Calculations on trigonal ordered In0.25Al0.75Sb in P3m1, No. 156 with HISS yield an average volume per atom of 30.3 Å³ per atom.
Calculations on TaRhNi2 in I4/mmm with MACE-MPA-0 (machine-learned potential) yield an average volume per atom of 13.4 Å³ per atom.
With DFT (LDA), we obtain for tetragonal MgCu2SiS4 in I-42m, No. 121 an average volume per atom of 17.7 Å³ per atom. Experimentally, MgCu2SiS4 (Pmn21) has a volume of 18.83 Å³/atom (293 K, diffraction).
Calculations on PdPt7Ge2 in Cm with DFT-PBEsol yield an average volume per atom of 15.8 Å³ per atom.
With SevenNet-0 (machine-learned potential), we obtain for monoclinic In3ZrHf2Mg6 in C2/m, No. 12 an average volume per atom of 21.5 Å³ per atom.
With SevenNet-0 (machine-learned potential), we obtain for cubic KNaTe in F-43m, No. 216 an average volume per atom of 40.4 Å³ per atom. Experimentally, KNaTe (Pnma) has a volume of 33.78 Å³/atom (diffraction).
Calculations on hexagonal niobium ditelluride in P63/mmc, No. 194 with SCAN+rVV10 yield an average volume per atom of 26.3 Å³ per atom. Experiment gives NbTe2 (C2/m) a volume of 26.20 Å³/atom (diffraction).
Calculations on rhombohedral PbZn6S6Se in R3m, No. 160 with r2SCAN+rVV10 yield an average volume per atom of 21.4 Å³ per atom.
With DFT-r2SCAN, we obtain for cubic zirconium(IV) nitride in Fd-3m, No. 227 an average volume per atom of 13.6 Å³ per atom. Measurements on Zr3N4 (I-43d) find a volume of 10.94 Å³/atom (diffraction).
With DFT-PBEsol, we obtain for chalcopyrite magnesium germanium phosphide (ε_biax = -2% in the (100) plane) an average volume per atom of 21.5 Å³ per atom.
With DFT-PBEsol, we obtain for tetragonal CdPb4Te5 in I4/m, No. 87 an average volume per atom of 32.1 Å³ per atom.
With HISS, we obtain for tetragonal AlPdMg5 in P4/mmm, No. 123 an average volume per atom of 20.6 Å³ per atom.
With DFT-r2SCAN, we obtain for cubic ZnCdRbCsF6 in F-43m, No. 216 an average volume per atom of 15.9 Å³ per atom.
Calculations on orthorhombic WVN2 in Pmm2, No. 25 with PET-OMAD-S (machine-learned potential) yield an average volume per atom of 9.3 Å³ per atom.
With PET-MAD-S 1.6 (machine-learned potential), we obtain for hexagonal CuHgCa2P2 in P-6m2, No. 187 an average volume per atom of 20.7 Å³ per atom.
With r2SCAN+D3(BJ), we obtain for tetragonal ordered AuBr0.5I0.5 in P42cm, No. 101 an average volume per atom of 29.9 Å³ per atom.
Calculations on tetragonal TaNaCs2Se4 in I-42m, No. 121 with SCAN yield an average volume per atom of 35.1 Å³ per atom.
With PET-MAD-S 1.6 (machine-learned potential), we obtain for ZrRu2Si in Fm-3m (-3% uniaxial strain along [001]) an average volume per atom of 14.3 Å³ per atom.
Calculations on trigonal Ba3SeTe2 in P-3m1, No. 164 with MS2 yield an average volume per atom of 41.2 Å³ per atom.
With GFN1-xTB (tight binding), we obtain for rhombohedral ordered Sn0.6Si0.4 in R-3m, No. 166 an average volume per atom of 28.6 Å³ per atom.
Calculations on tetragonal CuCaGe in P4/nmm, No. 129 with DFT-r2SCAN yield an average volume per atom of 19.9 Å³ per atom. Measurements on CuCaGe (Pna21) find a volume of 19.46 Å³/atom (diffraction).
Calculations on tetragonal selenium in I4/mmm, No. 139 with vdW-DF-cx yield an average volume per atom of 23.0 Å³ per atom. Experimentally, Se (P21/c) has a volume of 28.47 Å³/atom (173 K, diffraction).
Calculations on tetragonal AgSbSn in I4mm, No. 107 with r2SCAN+SOC yield an average volume per atom of 24.3 Å³ per atom.
With DFT (LDA), we obtain for Cu2MgIn2Se5 in Cm an average volume per atom of 24.1 Å³ per atom.
With PET-OMAD-S (machine-learned potential), we obtain for monoclinic Ca4O3F2 in C2/m, No. 12 an average volume per atom of 15.0 Å³ per atom.
Calculations on hexagonal SnInAu in P63mc, No. 186 with DFT-r2SCAN yield an average volume per atom of 24.4 Å³ per atom.
Calculations on rhombohedral ordered Mg0.5Zn0.5O in R-3m, No. 166 with DFT-PBEsol yield an average volume per atom of 9.5 Å³ per atom.
Calculations on hexagonal Al3ZnHf3Si2 in P-62m, No. 189 with PET-OMat-S (machine-learned potential) yield an average volume per atom of 16.7 Å³ per atom.
Calculations on RuO2 in P42/mnm (+2% biaxial strain in the (110) plane) with MACE-MPA-0 (machine-learned potential) yield an average volume per atom of 11.2 Å³ per atom. Measurements on unstrained RuO2 (P42/mnm) find a volume of 10.45 Å³/atom (diffraction).
Calculations on trigonal Os3As2 in P-3m1, No. 164 with DFT-PBEsol yield an average volume per atom of 15.3 Å³ per atom.
Calculations on Li2Hg2PSb in R3m (-1.5% uniaxial strain along [1-100]) with DFT-PBEsol yield an average volume per atom of 21.3 Å³ per atom.
Calculations on cubic W3Nb in Pm-3n, No. 223 with HISS yield an average volume per atom of 16.5 Å³ per atom.